* zinc blende ZnSe, (1 1 0) face, film 7.9 angstroms in thickness: HSE06 conduction band minimum below the vacuum level 3.1 eV [experiment: electron affinity 4.12 eV ((110) face, photoemission ionisation energy minus band gap)]
* NiZnS4 (P21/c), (010) surface, 11.4 Å film: MACE-MPA-0 (machine-learned potential) specific surface energy 0.2 J m-2
* Ti2TaAlC2 (P63mc), tantalum-site niobium, 25% Nb-doped: AM05 mean density of states in a window of roughly ±0.4 eV centred on EF 0.324 states/eV per atom
* alpha-HgI2 (P42/nmc), sheet, 3 layers: LDA IP 5.8 eV
* Al2B2Sb3P (Fmm2): MACE-MPA-0 (machine-learned potential) enthalpy of formation 0.1 eV/atom
* InAl2P2As (Imm2): PET-OMAD-S (machine-learned potential) V/N 23 Å³/atom
* Si3N4, (0001) film, about 7 Å thick: HSE06@PBE computed electronic band gap 3.3 eV
* BiSb3Se3Te3 (Cm): MACE-MPA-0+D3(BJ) (machine-learned potential) GH 16.37 GPa, Hill Young's modulus EH 42.21 GPa, Voigt-Reuss-Hill Poisson ratio ν_VRH 0.289
* antiperovskite Sc3SnC: PBE unit-cell parameter a 4.535 Å, ρ_calc 4.729 g/cm^3, average nearest-neighbor distance ⟨dNN⟩ 2.455 Å, average bond length from Sn to its 12 closest atoms 3.207 Å [experiment: a = 4.516 Å (cubic antiperovskite)]
* Al7P3Sb2As2 (P1): vdW-DF-cx (remark: doubtful: it includes the strain energy of another functional's geometry) enthalpy of mixing ΔH_mix from the C2 end members Al7P3As4 and Al7P3Sb4 9.114 meV/atom
* B1 hafnium monocarbide, (0 0 1) face, film 20.9 angstroms in thickness: PBEsol workfunction 4.2 eV [experiment: HfC (Fm-3m): work function 3.4 eV]
* Na2Cu2TeO6 (C2/m), neutral Te-on-Cu antisite, 33-atom cell: r2SCAN mean outward relaxation of the nearest neighbours around the defect 0.150 Å, maximum host-atom displacement 0.521 Å
* ordered Sr0.5Ca0.5TiO3 (I-42m), (1 0 0) face, film 8.2 angstroms in thickness: r2SCAN conduction band minimum below the vacuum level 3.5 eV
* 1T-nickel ditelluride (P-3m1), (11-20) face, film 9.6 angstroms in thickness: PET-OMat-S (machine-learned potential) specific surface energy 0.6 J m-2
* Ba3Sr3GaBiO2 (P-4m2), neutral strontium vacancy (12-fold site), supercell size: 30 atoms, reference: pure elements: PBE formation enthalpy 0.3 eV
* zirconium orthogermanate (Cmmm): PBEsol enthalpy of formation -2.5 eV/atom
* ordered SnS1.5Se0.5 (Imm2), neutral sulfur vacancy (site 2 of 3), supercell size: 24 atoms, reference: pure elements: PET-OMat-S (machine-learned potential) formation enthalpy 1.3 eV
* ordered In0.5Ga0.25Al0.25As (R3m), neutral arsenic-on-indium antisite defect (site 1 of 2), 32-atom supercell: r2SCAN total spin moment per cell 0.076 μB, largest single-site spin moment (m_max) 0.016 μB
* ordered MgCl1.5Br0.5 (P-6m2): LDA computed minimum direct band gap 2.409 eV
* Na2CdSnTe4 (I-42m), (1 0 0) face, film 12.3 angstroms in thickness: PET-OMAD-S (machine-learned potential) specific surface energy 0.2 J m-2
* SnF4 (I4/mmm), sheet, 1 layer: LDA IP 10.9 eV
* ZrTaC2 (R-3m), neutral N interstitial, 28-atom cell: PBE mean density of states in a window of roughly ±0.4 eV centred on EF 0.269 states/eV per atom
* PtPd5Si3 (Amm2), (0 1 0) face, film 5.6 angstroms in thickness: PBE average nearest-neighbor distance ⟨dNN⟩ 2.395 Å, slab thickness between the outermost nuclei 4.184 Å, minimum distance between any two atoms 2.372 Å
* PtTe (R-3m), tellurium-site antimony, 25% Sb-doped: PBE mean density of states in a window of roughly ±0.4 eV centred on EF 0.490 states/eV per atom
* Ba2YTi3O8 (P4/mmm), neutral titanium vacancy (5-fold site), supercell size: 28 atoms, reference: pure elements: SevenNet-0 (machine-learned potential) formation enthalpy 1.0 eV
* K5Te3 (I4/m), neutral K vacancy (15-fold site), 32-atom cell: PBE mean outward relaxation of the nearest neighbours around the defect -0.050 Å, maximum host-atom displacement 0.391 Å
* SrAg2 (Imma): AM05 (remark: doubtful: it includes the strain energy of another functional's geometry) enthalpy of formation -0.3 eV/atom
* ordered Sn0.5Ge0.25Si0.25O2 (P2/m): r2SCAN (remark: doubtful: the cell and its end members may not have kept one structure) enthalpy of mixing ΔH_mix from the P2/m end members Ge3SiO8 and Sn3SiO8 28.03 meV/atom
* hexagonal diamond elemental silicon, neutral hydrogen in an interstitial position, supercell size: 36 atoms, reference: pure elements: PBE formation enthalpy 1.5 eV
* titania-II: rigid-ion Morse (force field) V/N 10 Å³/atom [experiment: TiO2 (P42/mnm): volume 10.39 Å³/atom (diffraction)]
* Ga2TeSe (Cm), sheet, 2 layers: PBE+D3(BJ) (remark: doubtful) conduction band minimum below the vacuum level 3.9 eV
* wurtzite zinc(II) oxide, (10-10) face, film 5.6 angstroms in thickness: PBEsol average nearest-neighbor distance ⟨dNN⟩ 1.877 Å, slab thickness between the outermost nuclei 3.827 Å, minimum distance between any two atoms 1.855 Å